PBEsol predicts that Ir has a DOS near EF (about ±0.2 eV) of 0.913 states/eV per atom, a Fermi-surface average of vF of 7.899 10⁵ m/s, an unscreened plasma energy averaged over polarisation directions of 10.71 eV and an orientation-averaged ρλ product of 3.699 10⁻¹⁶ Ω m². In experiments on Ir (Fm-3m), the product of resistivity and mean free path is 3.8 10⁻¹⁶ Ω m² (film, 295 K, by Fuchs' model, Fuchs-Sondheimer fit of resistivity against thickness). PBEsol predicts that Hf₃TiRh₂ (P4mm) (-1.5% biaxial strain in the (001) plane) has a DOS near EF (about ±0.2 eV) of 0.646 states/eV per atom, an energy difference ΔE with respect to the unstrained lattice of 5.279 meV atom⁻¹ and a mean in-plane stress σ∥ (positive = tensile) of -3.154 GPa. PBEsol+SOC gives CaCoCu₂ (R3m) a DOS near EF (about ±0.2 eV) of 1.100 states/eV per atom, a highest spin magnetic moment among all atomic sites of 1.152 μ_B and a maximum on-site orbital magnetic moment (absolute value) of 0.147 μ_B. WC gives L21 ScCu₂In (+2% biaxial strain in the (001) plane) a DOS near EF (about ±0.2 eV) of 0.383 states/eV per atom and a Fermi-surface average of vF of 5.830 10⁵ m/s. TASK predicts that Ir₂In₂B (Immm) (at 4.5 GPa) has a DOS near EF (about ±0.2 eV) of 0.273 states/eV per atom. WC gives Ba₂CoGa (R3m) (on the lattice of Ba2PtGa) a DOS near EF (about ±0.2 eV) of 1.217 states/eV per atom. optB86b-vdW gives Mg₃RhGa₂ (Immm) (+2% uniaxial strain along [100]) a DOS near EF (about ±0.2 eV) of 0.450 states/eV per atom. PBEsol predicts that LuHfZr2 (Cmmm) (on the lattice of ScHfZr2) has a DOS near EF (about ±0.2 eV) of 1.331 states/eV per atom, a Fermi-surface average of vF of 4.128 10⁵ m/s, an unscreened plasma energy averaged over polarisation directions of 5.740 eV and an orientation-averaged ρλ product of 6.995 10⁻¹⁶ Ω m².